InAlO3 (R-3c, No. 167) was studied in MACE-MPA-0 (machine-learned potential), where its atomic volume equals 10 Å^3/atom.
Within PBE+D3(BJ), BiInSe3 (R3m, No. 160) is found to have an atomic volume of 27 Å^3/atom.
Within GGA-PBE, Hg3In (Pmmn, No. 59) is found to have an atomic volume of 27 Å^3/atom.
RuNiGe2 (P4/mmm, No. 123) was studied in PET-OMat-S (machine-learned potential), where its atomic volume equals 14 Å^3/atom.
Within GGA-PBE, TiC2O6 (C222) is found to have an atomic volume of 12 Å^3/atom.
Within PET-MAD-S 1.6 (machine-learned potential), WIrO4 (Cmmm, No. 65) is found to have an atomic volume of 11 Å^3/atom.
ordered Mg0.25Cd0.25Hg0.25Zn0.25Te (C2, No. 5) was studied in GGA-PBE, where its atomic volume equals 34 Å^3/atom.
Within LDA, VAlSb (P3112, No. 151) is found to have an atomic volume of 16 Å^3/atom.
In the lab, NbSe2 (P63/mmc) shows a volume of 21.44 Å³/atom (diffraction). Within PBE+D3(BJ), NbSe2 (P63/mmc) is found to have an atomic volume of 20 Å^3/atom.
YScV2Si4S4 (I4mm, No. 107) was studied in GGA-PBEsol, where its atomic volume equals 16 Å^3/atom.
Within PET-OMat-S (machine-learned potential), TiCuAl2 (Imm2) is found to have an atomic volume of 15 Å^3/atom.
Within MACE-MPA-0 (machine-learned potential), LaSnPb2 (P4/mmm, No. 123) is found to have an atomic volume of 30 Å^3/atom.
ordered Ga0.5Al1.5O3 (R-3, No. 148) was studied in r²SCAN, where its atomic volume equals 9 Å^3/atom.
In the lab, Ge (Fd-3m) shows a volume of 22.63 Å³/atom (298 K, diffraction). hexagonal-diamond Ge was studied in GGA-PBEsol, where its atomic volume equals 23 Å^3/atom.
Within GGA-PBE, Ge2SnN4 (I-42d, No. 122) is found to have an atomic volume of 13 Å^3/atom.
Within GGA-PBEsol, Ba4Mg2In2Si3Ge (Fmm2) is found to have an atomic volume of 30 Å^3/atom.
Within PET-OMat-S (machine-learned potential), RhCo2Pt3 (P4/mmm) is found to have an atomic volume of 14 Å^3/atom.
GeSiO4 (C2) was studied in GGA-PBEsol, where its atomic volume equals 17 Å^3/atom.
Within LDA, Bi5SbTe9 (Cm, No. 8) is found to have an atomic volume of 33 Å^3/atom.
AsSbSeTe2 (R3m) was studied in PET-OMAD-S+D3(BJ) (machine-learned potential), where its atomic volume equals 26 Å^3/atom.
Measurements on MoCo3 (P63/mmc) find a volume of 11.69 Å³/atom (diffraction). D019 MoCo3 was studied in GGA-PBE, where its atomic volume equals 12 Å^3/atom.
In the lab, TaC (Fm-3m) shows a volume of 11.04 Å³/atom (diffraction). Within optB88-vdW, rock-salt TaC (Fm-3m, No. 225) is found to have an atomic volume of 11 Å^3/atom.
Measurements on MgTa2O6 (P42/mnm) find a volume of 11.38 Å³/atom (diffraction). trirutile-type MgTa2O6 was studied in GGA-PBEsol, where its atomic volume equals 11 Å^3/atom.
In experiments on Ca2InN (Cmcm), the volume is 22.16 Å³/atom (diffraction). Ca2InN (Cmcm, No. 63) was studied in r²SCAN, where its atomic volume equals 22 Å^3/atom.
Within GGA-PBEsol, half-Heusler ScPdSb (F-43m, No. 216) is found to have an atomic volume of 21 Å^3/atom.
TaAs (I41md, No. 109) was studied in GGA-PBE, where its atomic volume equals 18 Å^3/atom.
Within PET-OMAD-S (machine-learned potential), LiZnPTe2Se2 (C2, No. 5) is found to have an atomic volume of 27 Å^3/atom.
SnSi2GeO8 (C2) was studied in MACE-MPA-0 (machine-learned potential), where its atomic volume equals 17 Å^3/atom.
NbWCr2N2 (P4/nmm) was studied in GGA-PBE, where its atomic volume equals 11 Å^3/atom.
ZnGeO3 (Ibam, No. 72) was studied in MACE-MPA-0 (machine-learned potential), where its atomic volume equals 15 Å^3/atom.
In the lab, IrSe2 (Pnma) shows a volume of 19.35 Å³/atom (diffraction). IrSe2 (Pa-3) was studied in GGA-PBEsol, where its atomic volume equals 18 Å^3/atom.
Within GGA-PBEsol, HfMoAs4 (Cm, No. 8) is found to have an atomic volume of 18 Å^3/atom.